DFT results

compound & symmetry & system & theory & remark & result & measured \\
\hline
Cs2AgTaSe4 & Fddd & - & DFT (PBEsol) & - & directional harmonic mean hole mass ⟨1/m$_h$*⟩⁻¹ 1.308 m_0; G$_{VRH}$ 7.36 GPa; Young's modulus (Voigt–Reuss–Hill average) 19.07 GPa; highest Gamma-point phonon wavenumber of the calculated cell 279.4 cm^-1; Voigt-Reuss-Hill Poisson ratio ν$_{VRH}$ 0.296; polycrystalline P-wave velocity 2.190 km s⁻¹ & - \\
Ag$_2$PbCl$_4$ & C2/m, monoclinic & - & DFT (PBEsol) & - & heat of formation -0.75 eV/atom & - \\
RbCsZn$_2$As$_2$ & P$\bar{3}$m1, trigonal & - & HSE06 hybrid DFT & without LO-TO splitting & highest Γ-point phonon frequency 229 cm^-1 & - \\
PSeCl & P3m1, trigonal & - & PET-OMat-S+D3(BJ) (machine-learned potential) & without LO-TO splitting & highest Γ-point phonon frequency 391 cm^-1 & - \\
Mg$_2$SiS$_4$ & Fd$\bar{3}$m, cubic & - & HSE12 & - & theoretical minimum direct band gap 2.570 eV & - \\
Nb$_2$Ru & P4/mmm, tetragonal & - & GAM & - & heat of formation -0.19 eV/atom & - \\
C49 HfGe$_2$ & - & biaxially strained by -4.5% in the (010) plane & HSE06 hybrid DFT & - & wavenumber of the lowest-lying optical phonon at the Brillouin zone centre (negative if imaginary) 85.54 cm^-1 & - \\
MnPd$_3$ & R$\bar{3}$m, rhombohedral & - & DFT (PBEsol) & - & cell volume per atom 14.3 Å³/atom & MnPd3 (I4/mmm): volume = 14.83 Å³/atom (diffraction) \\